We ran DFT-PBEsol on CsLiZnF$_4$ (space group P4/mmm, No. 123) (under 8 GPa pressure) and found that its hole eff. mass (directional harmonic avg.) is 1.345 m_0.
We ran DFT (LDA) on HfS$_2$ (space group P$\bar{3}$m1, No. 164) (cell parameters taken from HfSe$_2$) (remark: without LO-TO splitting) and found that its ω$_{max}$(Γ) is 311 cm^-1. Experimentally, unstrained HfS2 (1T, P-3m1) has a highest zone-centre phonon of 340.2 cm⁻¹ (300 K, Raman scattering).
When an atomically thin sheet of MoSSe (under an in-plane biaxial strain of +0.5%) is calculated with HSE06@PBE, the calculated energy band gap is 2.00 eV.
When ordered PbS$_{0.8}$Se$_{0.2}$ (space group I4/mmm, No. 139) is calculated with DFT (LDA), the E$_f$ is -0.59 eV atom⁻¹.
When Gd$_2$PdGa$_{12}$ (space group P4/nbm, No. 125) is calculated with PBE+U, the total magnetic moment per atom is 0.00 μB/atom.
When HfSi2GeO8 (space group P-1) is calculated with MACE-MPA-0 (machine-learned potential) (remark: without LO-TO splitting), the ω$_{max}$(Γ) is 852 cm^-1.
When GeSi$_6$ (space group R3m, No. 160) ((0001) in-plane biaxial strain of +1%) is calculated with DFT (LDA), the V/N is 20.5 Å³ per atom.
We ran PET-OMAD-S (machine-learned potential) on Zr$_5$Sn$_3$Se (space group P6$_3$/mcm, No. 193) and found that its V/N is 21.0 Å³ per atom.
We ran PBE+U on Ca4MnV3O13 (space group R3m) and found that its V/N is 12.1 Å³ per atom.
When cubic perovskite YAlO$_3$ is calculated with DFT-PBEsol, the V/N is 9.9 Å³ per atom. In the lab, YAlO3 (P63/mmc) shows a volume of 12.34 Å³/atom (diffraction).
When ordered KCl$_{0.5}$Br$_{0.5}$ (space group P4/mmm, No. 123) is calculated with DFT (LDA), the E$_f$ is -2.09 eV atom⁻¹.
When TaAs (space group I4$_1$md, No. 109) (-2.25% equibiaxial strain in (001), other strain components zero) is calculated with DFT-PBE, the E$_{strain}$ is 25.90 meV per atom and the avg. in-plane stress (+ = tension) is -10.94 GPa.